Computed values

| Formula | Space group | Case | Method | Remark | V/N [Å3/atom] | measured |
|---|---|---|---|---|---|---|
| Sr<sub>2</sub>PdPtH<sub>8</sub> | C2/m | - | MACE-MPA-0 (machine-learned potential) | - | 12.7 | - |
| Ti<sub>2</sub>Pt | I4/mmm | - | HSE06 | - | 15.8 | - |
| Mg<sub>2</sub>Hf<sub>5</sub>Zr<sub>3</sub>Zn<sub>2</sub> | Imm2 | - | vdW-DF2 | - | 22.4 | - |
| ZrMnFeP<sub>2</sub> | F222 | - | r2SCAN | - | 12.9 | - |
| Ca<sub>3</sub>HfZr<sub>2</sub>N<sub>6</sub> | C2/m | - | r2SCAN | - | 13.2 | - |
| TiTa<sub>2</sub>VC<sub>2</sub> | Pm | - | r2SCAN | - | 12.8 | - |
| Be<sub>3</sub>ZnS<sub>2</sub>Se<sub>2</sub> | R3m | -3% (0001) biaxial strain | r2SCAN | - | 16.3 | - |
| MgZnSn<sub>2</sub>As<sub>4</sub> | I-4 | - | r2SCAN | - | 26.5 | - |
| K<sub>2</sub>CdZnF<sub>6</sub> | Fm-3m | - | PBEsol | - | 15.0 | - |
| GaBP<sub>2</sub> | P-4m2 | at 4 GPa | r2SCAN | - | 15.2 | - |
| HgMn<sub>4</sub>S<sub>2</sub>Te<sub>3</sub> | R3m | - | r2SCAN | not the ground state | 28.6 | - |
| SrScPt2Ga2 | P-3m1 | - | PBEsol | - | 20.2 | - |
| rock-salt TiC | Fm-3m | - | MS-B86bl | - | 10.2 | volume = 10.13 Å³/atom (diffraction) |
| CsVP<sub>2</sub> | Fd-3m | - | PET-OMAD-S (machine-learned potential) | - | 32.0 | - |
| HfFe<sub>2</sub>Pd<sub>9</sub> | P-3m1 | - | HSE06 | not the ground state | 15.0 | - |
| V<sub>3</sub>Re | Fm-3m | - | PBEsol | - | 13.2 | - |